| formula | symmetry | system | theory | remark | volume [Å³ per atom] | experiment |
|---|---|---|---|---|---|---|
| NbS2Cl2 | C2/m, monoclinic | uniaxially strained by -2.4% along [001] | PBE+D3(BJ) | - | 20.9 | unstrained NbS2Cl2 (C2/m): volume 21.90 Å³/atom (diffraction) |
| TaRuS4 | P21/c, monoclinic | - | CHGNet 0.3.0 (machine-learned potential) | - | 17.4 | - |
| In3P2As | Cm, monoclinic | biaxially strained by -2% in the (001) plane | PET-OMat-S+D3(BJ) (machine-learned potential) | - | 25.9 | - |
| RbCdScN2 | P-4m2, tetragonal | - | PBE | - | 21.8 | - |
| TaPbSe2 | P-6m2, hexagonal | pressure: 3 GPa | r2SCAN | - | 23.6 | TaPbSe2 (P-6m2) at ambient pressure: volume 23.96 Å³/atom (diffraction) |
| Li2VNbO6 | R-3, rhombohedral | - | CHGNet 0.3.0 (machine-learned potential) | - | 10.4 | - |
| FeBi2SnO6 | Cm | - | SevenNet-0 (machine-learned potential) | not the ground state | 14.8 | - |
| monoclinic Cr3Se4 | C2/m, monoclinic | - | MACE-MPA-0 (machine-learned potential) | - | 20.2 | - |